Ca<sub>2</sub>GeS<sub>4</sub> (Fddd) / HISS+SOC / conduction-band effective mass 0.59 m_0
(001) Ag<sub>2</sub>O<sub>3</sub>S surface (P2<sub>1</sub>/c), t<sub>film</sub> = 9.4 Å / WC (remark: doubtful: it includes the strain energy of another functional's geometry) / surface energy γ 0.3 J/m²
CoV<sub>15</sub> (Cmmm), neutral vanadium-site vacancy (site 4 of 7), supercell of 32 atoms / LDA / DOS within ~0.4 eV of E<sub>F</sub> 1.443 states/eV per atom
BaGeNi (Pnma) / r2SCAN+rVV10 / mean atomic volume 25 Å³/atom [experiment: volume 25.03 Å³/atom (293 K, diffraction)]
FeSeS (P213), (001) surface, 8.3 Å film / r2SCAN / E<sub>vac</sub> − E<sub>VBM</sub> 5.1 eV
Al<sub>9</sub>Mn<sub>3</sub>Si (P6<sub>3</sub>/mmc), Mg-on-Mn substitution, site fraction 1/6 / PBEsol (remark: doubtful) / substitutional energy 2.2 eV
Te<sub>3</sub>Zr (P2<sub>1</sub>/m), Hf-on-Zr substitution, site fraction 1/8 / PET-OMAD-S (machine-learned potential) (remark: doubtful: it includes the strain energy of another functional's geometry) / substitutional energy 0.4 eV
WPt6Cu (P4/mmm) / r2SCAN / unit-cell parameter a 3.934 Å / c lattice constant 7.671 Å
AlCoFe<sub>7</sub>Nb<sub>3</sub> (P3m1), neutral Nb-site vacancy (next to 12 Fe and 4 Nb), supercell of 36 atoms / HSE12s (remark: not the ground state) / DOS within ~0.4 eV of E<sub>F</sub> 0.448 states/eV per atom / spin polarization near the Fermi level -0.65 % / cell spin magnetic moment 54.45 μB / maximum site-projected spin moment 3.269 μB
(11-20) BInP<sub>2</sub> surface (R3m), t<sub>film</sub> = 3.6 Å / r2SCAN / average nearest-neighbor distance 2.098 Å / slab thickness between the outermost nuclei 3.008 Å / shortest interatomic distance d<sub>min</sub> 1.851 Å
GeSc<sub>2</sub> (P4/nmm) / r2SCAN+rVV10 / mean atomic volume 20 Å³/atom
(0001) BPd<sub>6</sub>Y<sub>2</sub> surface (R-3m), t<sub>film</sub> = 9.3 Å / PBEsol / DOS within ~0.2 eV of E<sub>F</sub> 0.394 states/eV per atom
Ba2OsBiO6 (R-3), S substituting for O, 1 in 18 / r2SCAN (remark: not the ground state; doubtful: two programs disagree under PBEsol) / substitutional energy 2.5 eV
L12 Pd<sub>3</sub>Sn, Si-on-Sn substitution, site fraction 1/8 / r2SCAN / unit-cell parameter a 3.984 Å / doped-site bond distance d<sub>avg</sub>, averaged over the 12 nearest neighbours 2.759 Å / ΔV<sub>atom</sub>/V<sub>atom</sub> -1.394 %
(110) Pd<sub>5</sub>Pt<sub>4</sub>Zn surface (Pmmm), t<sub>film</sub> = 4.5 Å / HSE06 / DOS within ~0.2 eV of E<sub>F</sub> 0.760 states/eV per atom
Mg2ScSbO6 (R3), neutral O vacancy (site 2 of 2), 40-atom cell, from the pure elements / r2SCAN / formation energy 5.2 eV
SeTeZr (P2<sub>1</sub>/m), sheet, 1 ML / rVV10 / ΔE<sub>f</sub> -1.0 eV per atom
Al<sub>2</sub>BRh<sub>6</sub> (Fm-3m) / r2SCAN+SOC / ΔE<sub>f</sub> -0.6 eV per atom
Hf<sub>3</sub>Te<sub>2</sub> (I4/mmm), In-on-Hf substitution (10-fold site), site fraction 1/15 / LDA (remark: doubtful: it includes the strain energy of another functional's geometry) / substitutional energy 0.6 eV
(100) O<sub>4</sub>TiW surface (P2<sub>1</sub>2<sub>1</sub>2), t<sub>film</sub> = 9.3 Å / r2SCAN / average nearest-neighbor distance 1.897 Å / slab thickness between the outermost nuclei 9.442 Å / shortest interatomic distance d<sub>min</sub> 1.827 Å
In<sub>2</sub>Te, (100) film, approximately 9 Å thick, with Ag on the outermost In sites / PBEsol / average nearest-neighbor distance 2.785 Å / thickness between the outermost atoms 6.682 Å / distance from a substituted site to the nearest host atom in the film 2.719 Å
Cl<sub>6</sub>Cu<sub>2</sub>Mo, neutral Cu-site vacancy in a sheet, 36-atom cell, μ<sub>i</sub> = μ<sub>i</sub>(pure element) / WC (remark: doubtful: it includes the strain energy of another functional's geometry) / formation energy -0.1 eV
Au<sub>6</sub>CrPd<sub>2</sub> (C2/m) / r2SCAN (remark: not the ground state) / unit-cell parameter a 12.15 Å / unit cell dimension b 4.030 Å / c lattice constant 6.448 Å / ρ<sub>calc</sub> 16.02 g cm⁻³ / average nearest-neighbor distance 2.820 Å / lattice angle β of the conventional cell 108.2 deg
InAl3PAs3 (P3m1), neutral As vacancy (site 2 of 3), 32-atom cell / PBEsol (remark: doubtful: the moment doesn't fit the electron count, so bands are partly filled on this k-mesh) / cell spin magnetic moment 0.778 μB / maximum site-projected spin moment 0.070 μB
FeIr2Rh (I4/mmm) / PET-OMat-S (machine-learned potential) / elastic constant C<sub>44</sub> 223.8 GPa / isotropic Poisson ratio (VRH) 0.113 / longitudinal wave velocity of the polycrystalline aggregate 4.841 km s⁻¹ / transverse sound velocity v<sub>t</sub> of the polycrystalline aggregate 3.197 km s⁻¹ / Debye temperature from elastic wave velocities 438.1 K
(110) Br<sub>6</sub>K<sub>2</sub>Ru surface (C2/m), t<sub>film</sub> = 11.7 Å / PET-OMat-S (machine-learned potential) / surface energy γ 0.0 J/m²
Sn<sub>4</sub>Sr<sub>3</sub>Zn<sub>2</sub> (C2/m) / r2SCAN / unit-cell parameter a 12.12 Å / unit cell dimension b 4.710 Å / c lattice constant 9.146 Å / ρ<sub>calc</sub> 5.643 g cm⁻³ / average nearest-neighbor distance 2.931 Å / lattice angle β of the conventional cell 101.8 deg
W2CoNi (C2/m), (010) surface, 4.2 Å film / PBEsol / average nearest-neighbor distance 2.434 Å / slab thickness between the outermost nuclei 2.462 Å / shortest interatomic distance d<sub>min</sub> 2.267 Å
NNbO<sub>3</sub>Zr (P2<sub>1</sub>), neutral O-site vacancy (next to 1 Nb and 2 Zr), supercell of 24 atoms / SOGGA11 / theoretical largest gap near E<sub>F</sub> 2.064 eV / theoretical HOMO-LUMO energy gap ΔE<sub>HL</sub> 0.420 eV
CCr<sub>2</sub>Rh<sub>2</sub> (R-3m) / PBEsol+DMFT / largest long-lived d-shell local moment in the paramagnetic state 0.235 μB / largest instantaneous d-electron local moment 1.911 μB / mass enhancement m*/m 1.241
Au<sub>5</sub>GeZn<sub>4</sub> (P4/mmm) / r2SCAN (remark: without LO-TO splitting) / highest Γ-point phonon frequency 159 1/cm
(11-20) In<sub>5</sub>N<sub>4</sub>P surface (R3m), t<sub>film</sub> = 7.2 Å / LDA / electron affinity χ 4.8 eV